{"formula": "Y₂RhPt", "sg": "#225", "xc": "DFT-r2SCAN", "mean atomic volume [Å^3/atom]": 20.5}
{"formula": "TlInAt2", "sg": "R-3m", "xc": "r²SCAN+rVV10", "mean atomic volume [Å^3/atom]": 43.2}
{"formula": "ZnInCl₃", "sg": "#9", "xc": "r²SCAN+rVV10", "mean atomic volume [Å^3/atom]": 27.6}
{"formula": "Co₈O₂(TeO₆)(AsO₄)₂", "sg": "#14", "observed": "Co8O2(TeO6)(AsO4)2 (Cmce): volume 11.23 Å³/atom (diffraction)", "xc": "r²SCAN+U", "mean atomic volume [Å^3/atom]": 11.3}